trigonal Ta4CN (space group No. 157) by GGA-PBEsol => density of states within about 0.4 eV of the Fermi energy 0.333 states/eV per atom, ΔE relative to the P312 configuration -2.202 meV per atom
rhombohedral Cd6Se5Te (space group No. 146), +1% uniaxial strain parallel to [0001] by DFT-LDA => a 7.431 Å, lattice parameter c 21.33 Å, mass density 5.846 g/cm³, average nearest-neighbour interatomic distance 2.625 Å, shortest Se–neighbor distance in the first coordination shell 2.602 Å, longest Se bond length in the first coordination shell 2.648 Å
monoclinic ordered Cd0.5Zn0.5WO4 (space group No. 3), applied [001]–[010] shear of +4.5% by mBJ => average electron effective mass 2.83 m0
tetragonal LiMgBi (space group No. 129) by GGA-PBE => density of states within about 0.2 eV of the Fermi energy 0.213 states/eV per atom
ZnPbSTe (space group R3m) by PET-OMAD-S (machine-learned potential) => lowest ω_opt(Γ) (< 0 if imaginary) 53.87 1/cm
HfSi (space group Fm-3m) by optB88-vdW (remark: doubtful: it includes the strain energy of another functional's geometry) => energy relative to the Pnma phase 186.2 meV per atom
monoclinic ordered MnRhSb0.5As1.5 (space group No. 6) by vdW-DF2 => density of states within about 0.4 eV of the Fermi energy 0.626 states/eV per atom, largest local magnetic moment (spin contribution) 1.871 Bohr magnetons
orthorhombic caesium lead bromide, +2% uniaxial strain parallel to [100] by r2SCAN meta-GGA => cell volume per atom 38.7 Å³ per atom [experiment: unstrained CsPbBr3 (Pnma): volume = 39.66 Å³/atom (293 K, diffraction)]
tetragonal YHfRu2 (space group No. 123), (001) biaxial strain, ε = -1.2% by GGA-PBEsol => density of states within about 0.2 eV of the Fermi energy 0.413 states/eV per atom, ⟨vF⟩ 6.831 10⁵ m/s
tetragonal Cd2MnGeO5 (space group No. 129) by PBE+U => a 6.939 Å, lattice parameter c 5.141 Å
hexagonal Y3Ni13B2 (space group No. 191), (0001) biaxial strain, ε = +1.5% by TPSS => density of states within about 0.4 eV of the Fermi energy 0.786 states/eV per atom, near-EF spin polarization -17.83 %, largest local magnetic moment (spin contribution) 0.287 Bohr magnetons, strain-induced change in total energy 5.016 meV per atom, average in-plane stress (σxx + σyy)/2 (tensile > 0) 4.293 GPa
rock-salt VC (space group Fm-3m) by GGA-PBE => density of states within about 0.2 eV of the Fermi energy 0.565 states/eV per atom, ⟨vF⟩ 4.658 10⁵ m/s, Voigt–Reuss–Hill shear modulus 218.5 GPa, Young's modulus E in the Hill approximation 531.4 GPa, elastic constant C11 652.8 GPa, elastic constant C12 141.4 GPa [experiment: shear modulus = 163 GPa (polycrystal, 298 K), Young's modulus = 422 GPa]
tetragonal ZrNbO4 (space group No. 123) by GGA-PBE => cell volume per atom 10.9 Å³ per atom
HfNbMo2C2 (space group P3m1) by r2SCAN meta-GGA => density of states within about 0.2 eV of the Fermi energy 0.416 states/eV per atom
monoclinic ordered Sn0.5Si0.5C4 (space group No. 8) by GGA-PBEsol => cell volume per atom 8.1 Å³ per atom
Ba3Zr2S4Te3 (space group I4mm), at 4 GPa by GGA-PBE => density of states within about 0.4 eV of the Fermi energy 0.157 states/eV per atom